Within DFT (PBE), CuNi [Pm-3m] (remark: doubtful) is found to have a density of states within about 0.2 eV of the Fermi energy of 1.198 states/eV per atom and a spin polarization near EF of -50.59 %.

Within SevenNet-l3i5 (machine-learned potential), MoTiN [P3m1] is found to have a lowest optical phonon frequency at Γ (imaginary shown as negative) of 167.4 cm-1.

Within GW (G0W0 from PBE), AlScO3 [P3m1] (at 4.5 GPa) is found to have a computed bandgap energy of 5.68 eV.

GeZn2O3 [P6_3mc] was studied in DFT (PBE), where its electron effective mass m* equals 0.29 m0.

In the lab, Cs2NaInCl6 (Fm-3m) shows an optical gap of 4.9 eV (powder, UV-vis absorption). elpasolite cesium sodium indium chloride was studied in rVV10, where its computed bandgap energy equals 3.07 eV.

Cd2ZnS3 [P3m1] was studied in DFT (PBEsol), where its harmonic average of the effective mass of holes over crystal directions equals 0.315 m0.

In2Au2O3S3 [C2] (+2% biaxial strain in the (100) plane) was studied in HSE06@PBE, where its computed minimum direct energy gap equals 1.415 eV.

When Y2O3 (bixbyite, Ia-3) is measured, the band gap is 5.5 eV. Y2O3 [R-3c] was studied in hybrid DFT (HSE06), where its computed bandgap energy equals 6.03 eV.

Ta2O5 [I4/mmm] was studied in SevenNet-l3i5+D3(BJ) (machine-learned potential), where its ΔE (vs. Cm phase) equals 128.4 meV/atom.

Experiment gives CdS (wurtzite, P63mc) a hole mass of 0.8 m_e. zinc-blende CdS [F-43m] was studied in DFT (LDA), where its harmonic average of the effective mass of holes over crystal directions equals 0.277 m0 and its frequency of the highest optical mode at Γ in the computed cell equals 300.8 cm-1.

Within PBE+D3(BJ), copper monoselenide [P4/nmm] (+2.4% (001) biaxial strain, out-of-plane dimension fixed) is found to have a lowest optical phonon frequency at Γ (imaginary shown as negative) of 98.19 cm-1.

Pd2CoSi6 [Immm] was studied in PET-OMat-S (machine-learned potential) (remark: without LO-TO splitting), where its highest phonon wavenumber at q = 0 (without LO–TO splitting) equals 345 cm-1.

Within DFT (PBEsol), SnPbSeTe [R3m] (biaxial ε∥ = -2.4%, (0001) plane) is found to have a cell length a of 4.275 angstrom, a lattice parameter c of 22.00 angstrom, a mass density of 7.616 g cm⁻³, a ⟨dNN⟩ of 3.022 angstrom, a shortest bond length from Pb to its first coordination sphere of 3.068 angstrom and a longest Pb–X distance (X = first-shell neighbor) of 3.165 angstrom.

As measured, SiO2 (P42/mnm) has a density of 4.2874 g/cm³ (stishovite, tetragonal, X-ray) and a = 4.178 Å (stishovite, 296 K, X-ray diffraction). Within DFT (PBEsol), rutile-type silicon dioxide is found to have a mass density of 4.228 g cm⁻³, a ⟨dNN⟩ of 1.768 angstrom, a cell length a of 4.194 angstrom, a lattice parameter c of 2.683 angstrom and a mean Si-site bond distance (CN = 4) of 1.768 angstrom.

AlSrGeH [P3m1] was studied in HSE06@PBE, where its computed minimum direct energy gap equals 1.750 eV.

TaLaBa2O6 [C2/m] (biaxial ε∥ = +1%, (001) plane) was studied in PW91, where its ΔE vs. the undeformed cell equals 1.602 meV/atom and its avg. in-plane stress (+ = tension) equals 1.584 GPa.